Within DFT (PBEsol), the (100) surface of Ni3Fe (space group Pmmn) (4.0 Å film) is found to have a magnetic moment of 1.19 μB per atom.
A sheet of BrClFeI₂Mg was studied in DFT (r2SCAN), where its largest spin moment on one atom equals 3.528 μB.
Within SCAN, the (010) surface of InAl2As3 (space group Imm2) (12.4 Å film) is found to have a theoretical band gap of 1.12 eV.
Within DFT (PBE), the (001) surface of Na4OBr2 (space group I4/mmm) (14.5 Å film) (remark: doubtful: it includes the strain energy of another functional's geometry) is found to have a surface energy of 0.11 J/m².
The (11-20) surface of InGaAs2 (space group P3m1) (8.3 Å film) was studied in BLYP, where its ionization energy equals 4.81 eV.
Within vdW-DF, the (100) surface of TaWN2 (space group Imm2) (7.3 Å film) is found to have a density of states within about 0.2 eV of the Fermi level of 0.492 states/eV per atom.
Within DFT (PBEsol), a (11-20)-oriented Ba₂ClP surface (space group R-3m) (9.2 Å film) is found to have an ionization energy of 3.01 eV.
A neutral O interstitial in alpha-Al2O3 (space group R-3c) (40-atom cell, Al-rich) was studied in DFT (r2SCAN), where its formation energy equals 9.51 eV.
The (100) surface of TiGaSb (space group Fdd2) (3.9 Å film) was studied in DFT (PBEsol), where its density of states within about 0.2 eV of the Fermi level equals 0.650 states/eV per atom.
Within r2SCAN+rVV10, a sheet of WMoTe4 (space group Pmn21) (2 layers) is found to have a work function of 4.69 eV.
hexagonal close-packed Ru was studied in DFT (PBEsol), where its density of states within about 0.2 eV of the Fermi level equals 0.795 states/eV per atom.
Within DFT (PBE), monoclinic CoGe is found to have a lattice constant a of 11.73 Å, a lattice constant b of 3.758 Å, a lattice constant c of 4.927 Å, a density of 8.159 g/cm³, a mean distance to the nearest neighbour of 2.397 Å and a β of the conventional cell of 99.45 °. When it is measured, a = 11.65, b = 3.807, c = 4.945 Å (on the paper's own axes) and the density is 8.24 g/cm³ (Ni3Sn4 type, pycnometric).
Within DFT (PBE), CdSSeZn (space group P3m1) is found to have a lattice constant a of 4.085 Å, a lattice constant c of 6.820 Å, a density of 4.867 g/cm³, a mean distance to the nearest neighbour of 2.482 Å and a shortest distance between two atoms of 2.453 Å.
A Mn-on-Ta substitution in Cr₄NbTa (space group F-43m) (1 in 4) was studied in DFT (r2SCAN), where its density of states within about 0.4 eV of the Fermi level equals 0.803 states/eV per atom, its spin polarisation near the Fermi level equals 6.13 %, its net spin moment of the cell equals 4.605 μB and its largest spin moment on one atom equals 3.598 μB.
a (11-20)-oriented N₄NbSc₂Ta surface (space group P-6m2) (7.7 Å film) was studied in AM05, where its work function equals 2.88 eV.
HfN₃Ti₂ (space group P-3m1) was studied in DFT-LDA, where its density of states within about 0.2 eV of the Fermi level equals 0.341 states/eV per atom.
Within PBE0@PBE, a (100)-oriented Al₄F₃N₃ surface (space group C2) (4.1 Å film) is found to have an electron affinity of 3.26 eV.
Within DFT (PBEsol), a (010)-oriented MoTa surface (space group Cmmm) (11.6 Å film) is found to have a work function of 4.74 eV.
Within DFT (PBEsol), a (110)-oriented B1 PbSe surface (11.0 Å film) (remark: doubtful: it includes the strain energy of another functional's geometry) is found to have a surface energy of 0.54 J/m².
Within DFT (PBEsol), RhSi₃Th (space group I4mm) is found to have a density of states within about 0.4 eV of the Fermi level of 0.379 states/eV per atom.
Within DFT (PBEsol), a neutral N vacancy (site 3 of 4) in Zr2Nb3CN4 (space group Cm) (30-atom cell) is found to have a density of states within about 0.4 eV of the Fermi level of 0.353 states/eV per atom.
CdMgSSe (space group P3m1) was studied in PBEsol+D3(BJ), where its theoretical band gap equals 1.36 eV.
Within DFT (PBEsol), AuCu₂Sn₃ (space group Cm) is found to have a density of states within about 0.4 eV of the Fermi level of 0.379 states/eV per atom.
Within DFT (PBE), Mn₂NiZn (space group P4/mmm) is found to have a magnetic moment of 1.83 μB per atom.
Within PET-MAD-S 1.6 (machine-learned potential), a sheet of GaIn₃Se₃Te (space group Cm) (1 layer) (remark: doubtful: it includes the strain energy of another functional's geometry) is found to have a formation energy of -0.59 eV per atom.
A sheet of O₂PbSn (space group P4/nmm) (1 layer) was studied in PBE0@PBE, where its theoretical band gap equals 4.09 eV.
Within DFT (PBEsol), HgLiNa (space group P-6m2) is found to have a density of states within about 0.4 eV of the Fermi level of 0.463 states/eV per atom.
Within DFT (r2SCAN), neutral Nb on the Ti site in C₄Nb₂TaTi (space group P2/m) (32-atom cell) is found to have a mean outward shift of the defect site's first shell of neighbours of 0.024 Å and a largest shift of a host atom of 0.027 Å.
Within DFT-LDA, a sheet of Bi₅SbTe₉ (space group Cm) (1 layer) is found to have an electron affinity of 4.68 eV.
A sheet of Ga₄SSeTe₂ was studied in DFT (PBEsol), where its electron affinity equals 4.26 eV.
Within DFT (r2SCAN), a neutral H interstitial in zinc-blende AsGa (32-atom cell) is found to have a net spin moment of the cell of 0.926 μB and a largest spin moment on one atom of 0.189 μB.
A sheet of Bi₃SbSe₃Te₃ (space group Pm) (2 layers) was studied in PBE0@PBE, where its theoretical band gap equals 1.41 eV.